crystal  symmetry  system  theory  result  experiment
rock-salt vanadium monoxide  -  using the r2SCAN+U-optimized structure  LC-ωPBE  calculated smallest valence-to-conduction band separation at the same k-point 9.44 eV  -
L12 ScPt3  -  -  rVV10  magnetic moment per atom 0.00 μ_B/atom  -
LiBH4 (lithium borohydride)  Pnma, No. 62  -  MACE-MPA-0 (a learned potential that was trained on PBE), at its own relaxed structure and not DFT's  E_f -0.34 eV/atom  formation enthalpy = -184 kJ/mol (298 K)
chalcopyrite lithium gallium telluride  I-42d, No. 122  -  rev-vdW-DF2  calculated band gap Eg 1.58 eV  band gap = 2.41 eV